Q: What does PBEsol give for NaYIn2Br6 in R3 (+1.8% shear strain between [0001] and [11-20])?
A: The computed band gap is 3.15 eV.

Task: estimate the rMGGAC result for BaCu2Al3 in P6/mmm.
Answer: computed band gap 0.00 eV

Q: What does HSE06 give for indium gallium aluminum phosphide (In2GaAlP4) in I-4?
A: The computed band gap is 2.29 eV.
When Al0.25Ga0.25In0.5P (alloy, F-43m) is measured, the band gap is 2.25 eV (disordered alloy, at direct-indirect crossover composition).

Task: estimate the DD-RSH-CAM result for wurtzite BeO in P63mc (+2% biaxial strain in the (10-10) plane, other dimensions held).
Answer: computed band gap 11.42 eV
Measurements on unstrained BeO (P63mc) find a band gap of 10.6 eV.

Task: estimate the revTPSS result for the Ta-Pt compound Ta2Pt in I4/mmm.
Answer: computed band gap 0.00 eV

Q: What does HSE06 give for AlBN2 in P-4m2 (+2% equibiaxial strain in (001))?
A: The computed band gap is 4.04 eV.

Task: estimate the PBEsol+D3 result for In4PAs3 in Pm.
Answer: computed band gap 0.00 eV

Task: estimate the HSE06 result for the Hf-Zr-Zn compound HfZr4Zn3 in P4/mmm.
Answer: computed band gap 0.00 eV

Task: estimate the rVV10 result for BN in P-6m2 (+1% uniaxial strain along [0001]).
Answer: computed band gap 4.30 eV
As measured, unstrained BN (P-6m2) has an optical gap of 6.04 eV (deep-UV cryogenic micro-photoluminescence of the exciton).

Q: What does LDA give for sodium lithium thallium iodide (Na2LiTlI4) in Cmmm (-1% equibiaxial strain in (010))?
A: The computed band gap is 2.39 eV.

Q: What does HSE06 give for SrCa3Mg2Se6 in C2?
A: The computed band gap is 3.25 eV.

Q: What does HSE06 give for Ge2Si3C3 in Pm?
A: The computed band gap is 0.00 eV.

Task: estimate the PBEsol result for lithium calcium silver iodide (LiCa2AgI6) in R3.
Answer: computed band gap 3.05 eV

Q: What does PBEsol give for ZnAlSbTe in R3m?
A: The computed band gap is 1.10 eV.

Q: What does HSEsol give for MgCdSn2P2As2 in P1 (+1.5% axial strain in the [100] direction)?
A: The computed band gap is 1.21 eV.

Task: estimate the r2SCAN+D3(BJ) result for δ-AuSn in P63/mmc.
Answer: computed band gap 0.00 eV
In the lab, it shows a band gap of 0 eV (B8_1, a metal, no gap).

Q: What does HSE06 give for hafnium tantalum nitride (HfTaN) in Pmn21?
A: The computed band gap is 0.00 eV.

Q: What does rVV10 give for ReMo3S4Se2Te2 in P3m1?
A: The computed band gap is 0.00 eV.

Task: estimate the HSE06 result for YRuCu in Imma (-2% biaxial strain in the (001) plane).
Answer: computed band gap 0.00 eV

Q: What does HLE16 give for gallium aluminum arsenide (GaAl2As3) in P3m1 (+2% equibiaxial strain in (10-10))?
A: The computed band gap is 1.16 eV.

Task: estimate the LDA result for gallium tantalum oxide (GaTaO4) in Cmmm.
Answer: computed band gap 1.69 eV
As measured, GaTaO4 (P2/c) has a band gap of 4.61 eV (powder, diffuse reflectance).

Q: What does r²SCAN give for BeAg2SnTe2Se2 in C2?
A: The computed band gap is 0.73 eV.

Task: estimate the r²SCAN result for Al3PSb2 in P3m1 (+0.8% axial strain in the [0001] direction).
Answer: computed band gap 0.65 eV

Task: estimate the HSEsol result for the Sc-Mg-Ga compound Sc3MgGa2 in P4/mmm (fixed Sc3ZnGa2 cell).
Answer: computed band gap 0.00 eV